First-principles data

crystal	symmetry	system	functional	remark	result	experiment
Cd2MgTe3	No. 156	-	PBEsol+D3	-	calculated band gap 1.25 eV	-
CuAg2Sr2O2Se2	No. 139	-	PBEsol+DMFT	-	largest lasting moment of a d shell in the paramagnet 0.268 μB; largest instantaneous moment of a d shell 0.764 μB; mass enhancement of the quasiparticles 1.379	-
Al2In6O	No. 225	with the lattice vectors of Y6Al2O	DFT-PBEsol	-	calculated band gap 0.00 eV	-
CuRh2Se4	Fd-3m	-0.75% biaxial strain in the (100) plane	DFT-PBEsol	-	volume 19.1 Å³/atom	-
AgCr2S4	No. 227	++−− spin pattern	DFT-r2SCAN	-	net moment 0.00 μB/atom	-
Sr4Li4As3P	No. 6	-	DFT-r2SCAN	-	volume 22.8 Å³/atom	-
SnSe	No. 186	-	MACE-MPA-0 (machine-learned potential)	doubtful	energy of formation -0.31 eV/atom	SnSe (Pnma): formation enthalpy = -21.7 kcal/mol (298 K, hot-zone calorimetry)
Hf4GaO8	F-43m	-1.5% biaxial strain in the (001) plane	HSE03	doubtful: the cells may be in different spin or electronic states, so their differences needn't come from the stated change	density of states within about 0.4 eV of the Fermi level 0.195 states/eV per atom; energy relative to the unstrained cell 2.446 meV/atom; mean in-plane stress, positive in tension -1.194 GPa	-
Ti10B5CSi4	Pm	-	DFT-PBEsol	-	volume 12.9 Å³/atom	-
Cd2GeSe4	No. 121	-	MS1	doubtful: it includes the strain energy of another functional's geometry	energy of formation -0.46 eV/atom	-
Si3GeC6	No. 8	+1.2% strain applied along the [100] axis	GFN1-xTB (tight binding)	-	calculated smallest direct gap 1.558 eV	-
Sr4Hf3O10	I4/mmm	+1% biaxial strain in the (110) plane	DFT-HSE06	-	calculated band gap 5.24 eV	-
Hf3TiTa4Si4	Amm2	-1% uniaxial strain along [010]	DFT-r2SCAN	-	volume 17.3 Å³/atom	-
Cu3BaO4	No. 65	-2.25% strain applied along the [100] axis	DFT-r2SCAN	doubtful: the cells may be in different spin or electronic states, so their differences needn't come from the stated change	volume 14.9 Å³/atom	unstrained Cu3BaO4 (Cmmm): volume = 14.97 Å³/atom (diffraction)
Mg2RhIn	Cmcm	-	DFT (LDA)	-	density of states within about 0.2 eV of the Fermi level 0.438 states/eV per atom	-
CuF2	No. 136	-	PBEsol+SOC	not the ground state	density of states within about 0.2 eV of the Fermi level 0.643 states/eV per atom; largest spin moment on one atom 0.568 μB; largest orbital moment on one atom, in size 0.107 μB	CuF2 (P21/c): ordered moment = 0.75 μB (for Cu, at 1.9 K, by neutron diffraction, on a powder)